Simulation summary

Ba3GeO (space group Imma) | PBEsol | volume: 29.7 Å³ per atom
Al<sub>2</sub>InP<sub>3</sub> (space group P6<sub>3</sub>22), -1.2% equibiaxial strain in (10-10) | HSE06 | lowest optical phonon at the zone centre (negative if imaginary): -56.34 cm⁻¹
Ta<sub>5</sub>Fe (space group P4/mmm), +2.4% biaxial strain in (100), no Poisson relaxation | HSEsol | magnetic moment: 0.13 μB per atom
V4GePN2 (space group P-6m2) | PBEsol | phonon-limited resistivity at 300 K: 31.8 μΩ cm
Sc<sub>2</sub>InP (space group C2/m) | r2SCAN+D3(BJ) | volume: 21.5 Å³ per atom
Rh<sub>2</sub>CuAl (space group Fm-3m) | r²SCAN (remark: without LO-TO splitting) | highest zone-center phonon: 306 cm⁻¹
BaLa<sub>2</sub>Hg<sub>3</sub> (space group P4/mmm) | LDA | density of states within about 0.2 eV of the Fermi level: 1.038 states/eV per atom
delafossite AgInO<sub>2</sub>, +2% axial strain along [11-20] at fixed cross-section | r²SCAN (remark: without LO-TO splitting) | highest zone-center phonon: 596 cm⁻¹; vs lab value: unstrained AgInO2 (3-layer polytype, R-3m): highest zone-centre phonon = 614 cm⁻¹ (powder, Raman)
K2PtF6 (space group Fm-3m) | PBEsol | Poisson's ratio (Hill average): 0.295 | longitudinal speed of sound in a polycrystal: 2.697 km/s | transverse speed of sound in a polycrystal: 1.453 km/s | elastic Debye temperature: 192.7 K
Ta<sub>3</sub>TiC<sub>4</sub> (space group Pmmm) | PET-MAD-S 1.6 (machine-learned potential) | formation energy: -0.85 eV per atom
Cs2MoO2S2 (space group C2/c), -2.4% biaxial strain in the (001) plane | PBEsol | volume: 27.4 Å³ per atom
Ti<sub>4</sub>CoCuAl<sub>4</sub> (space group Amm2) | LDA | formation energy: -0.42 eV per atom
SrMg<sub>2</sub>Rh (space group R3m) | PBEsol | bulk modulus: 40 GPa
SrAuSi (space group P6<sub>3</sub>/mmc) | r2SCAN-L | formation energy: -0.62 eV per atom
TiTa<sub>2</sub>Mo (space group Fm-3m) | PET-OMat-S (machine-learned potential) | lowest optical phonon at the zone centre (negative if imaginary): 107.2 cm⁻¹
Ti<sub>3</sub>Co<sub>2</sub>Ir<sub>3</sub> (space group P-62m), uniaxial strain ε = -1.2% along [0001] | MS-PBEl | density of states within about 0.2 eV of the Fermi level: 0.938 states/eV per atom
HfSn<sub>3</sub>O<sub>8</sub> (space group Pm), in the unit cell of HfTi<sub>3</sub>O<sub>8</sub> | r²SCAN | static dielectric constant: 6.5
TlNbOBr<sub>4</sub> (space group C2), external pressure of 2 GPa | r2SCAN+rVV10 | lattice constant a: 12.53 Å | lattice constant b: 3.924 Å | lattice constant c: 7.505 Å | density: 5.987 g/cm³ | mean distance to the nearest neighbour: 2.426 Å | shortest distance from Nb to its first shell of neighbours: 1.777 Å; vs lab value: TlNbOBr4 (C2): a = 13.049, b = 4.027, c = 7.706 Å (crystal structure determination, on the paper's own axes)
Sr<sub>5</sub>MgS<sub>6</sub> (space group C2/m), uniaxial strain ε = +1.2% along [010] | PET-OMat-S (machine-learned potential) | volume: 26.4 Å³ per atom
PbSi<sub>2</sub>CGe<sub>2</sub> (space group P3m1), +1% equibiaxial strain in (11-20) | PET-OMat-S (machine-learned potential) (remark: without LO-TO splitting) | highest zone-center phonon: 696 cm⁻¹
CaBiO<sub>3</sub> (space group R3), external pressure of 15 GPa | r2SCAN+D3(BJ)-ATM (remark: without LO-TO splitting) | highest zone-center phonon: 686 cm⁻¹
CoBiS (space group Pmn2<sub>1</sub>), +0.75% equibiaxial strain in (010) | HSE06 | energy relative to the unstrained cell: 1.350 meV/atom | mean in-plane stress, positive in tension: 1.576 GPa
CaAg<sub>2</sub>Ga<sub>4</sub> (space group I4/mmm) | HSE06 | calculated band gap: 0.00 eV
Zr<sub>4</sub>Rh<sub>4</sub>AsP<sub>3</sub> (space group P-43m) | r²SCAN | volume: 17.9 Å³ per atom